DFT results

Formula	Space group	Case	measured	Functional	Remark	Result
tetragonal Ca$_{2}$Ni$_{2}$O$_{5}$	P4/mmm, No. 123	+2.4% (110) biaxial strain	-	DFT-r2SCAN	doubtful	density of states within about 0.2 eV of the Fermi energy 0.442 states/eV per atom
orthorhombic VSnS$_{3}$Se	Ima2, No. 46	+1% (001) biaxial strain	-	PBEsol+DMFT	-	long-time d-shell moment in the paramagnet (maximum over sites) 0.817 μB; largest instantaneous d-electron local moment 1.913 μB; mass enhancement factor 1.702
trigonal Hg$_{2}$ZnSeTe$_{2}$	P3m1, No. 156	under an applied pressure of 2 GPa	-	DFT-HSE06	-	theoretical direct band gap 0.208 eV
orthorhombic BaMgZnGa$_{2}$	F222, No. 22	-	-	DFT-r2SCAN	-	density of states within about 0.4 eV of the Fermi energy 0.423 states/eV per atom
simple hexagonal germanium	-	-	Ge (Fd-3m): volume 22.63 Å³/atom (diffraction)	DFT-HSE06	-	volume 19 Å^3/atom
rhombohedral InCoS$_{2}$	R$\bar{3}$m, No. 166	-	-	DFT (LDA)	-	B$_{0}$ 79 GPa
cubic NbRuCoIr	F$\bar{4}$3m, No. 216	-	-	MS-PBEl	-	volume 14 Å^3/atom
Sr2Os4GeP3	Amm2	on the lattice of Sr2Fe4GeP3	-	DFT-r2SCAN	-	average nearest-neighbor distance 2.452 angstrom; average Os-site bond length (4 nearest neighbors) 2.320 angstrom
Rh4Ir2In2BC	I4/mmm	on the lattice of Rh4Ni2In2BC	-	DFT-HSE06	-	theoretical band gap E$_{g}$ 0.0 eV
cubic Pd$_{2}$MnGa	Fm$\bar{3}$m, No. 225	-	-	DFT-PBEsol	-	density of states within about 0.2 eV of the Fermi energy 0.487 states/eV per atom; mean carrier speed at the Fermi energy 6.281 10⁵ m/s; spin polarization near the Fermi level -19.79 %; maximum local spin moment 3.634 μB
tetragonal CoIn$_{6}$	P4/mmm, No. 123	ε_[100] = +2%, uniaxial	-	DFT (LDA)	-	density of states within about 0.2 eV of the Fermi energy 0.627 states/eV per atom
tetragonal La$_{2}$Ni$_{3}$ZnSb$_{4}$	P$\bar{4}$m2, No. 115	-	-	DFT-PBEsol	-	a 4.511 angstrom; c-axis lattice parameter 10.01 angstrom; theoretical density 8.204 g cm⁻³; average nearest-neighbor distance 2.696 angstrom
orthorhombic TaAu$_{5}$	Cmmm, No. 65	-	-	DFT-r2SCAN	-	E$_{f}$ 0.1 eV/atom
cubic K$_{3}$SbBr$_{6}$	Fm$\bar{3}$m, No. 225	-	-	WC	-	volume 38 Å^3/atom
KMg4Bi3	R-3m	-	-	DFT-HSE06	-	theoretical band gap E$_{g}$ 0.5 eV
tetragonal Ni$_{3}$Ga	I4/mmm, No. 139	-	-	DFT-PBEsol	-	elastic Debye temperature θ$_{D}$ 418.7 K
TiAl2	Cmmm	+2.25% shear strain between [001] and [010]	-	v2-sregTM	-	density of states within about 0.2 eV of the Fermi energy 0.433 states/eV per atom
tetragonal LuScCu$_{2}$O$_{2}$Se$_{2}$	P4mm, No. 99	ε_[110] = -3%, uniaxial	-	SevenNet-0+D3(BJ) (machine-learned potential)	-	volume 15 Å^3/atom
orthorhombic SbNS$_{2}$Cl$_{6}$	Immm, No. 71	under an applied pressure of 2 GPa	-	HSE06+D3	-	first-shell Sb bond distance (max.) 2.375 angstrom; volumetric change -12.84 %
Ba2MnSe4	Fmmm	-1% uniaxial strain along [100]	-	DFT-r2SCAN	not the ground state; doubtful: the average over energy may be far from the value at the Fermi level itself, and can even change the other way	density of states within about 0.4 eV of the Fermi energy 0.675 states/eV per atom
Sc3CP	Cmcm	-	-	optB88-vdW	-	density of states within about 0.2 eV of the Fermi energy 0.849 states/eV per atom
Ti4AlN3	P63/mmc	-2.4% biaxial strain in the (0001) plane	-	MACE-MPA-0 (machine-learned potential)	-	strain energy 17.02 meV per atom; average in-plane stress (tensile positive) -10.55 GPa
rhombohedral Si$_{9}$C$_{7}$	R3m, No. 160	under an applied pressure of 0.5 GPa	-	rev-vdW-DF2	-	volume 12 Å^3/atom
Sr2SnO4	P42/ncm	+1.2% biaxial strain in the (001) plane	unstrained Sr2SnO4 (Cmce): optical gap 4.6 eV (roughly, at an unstated temperature, by optical absorption)	LC-ωPBE	-	theoretical band gap E$_{g}$ 9.9 eV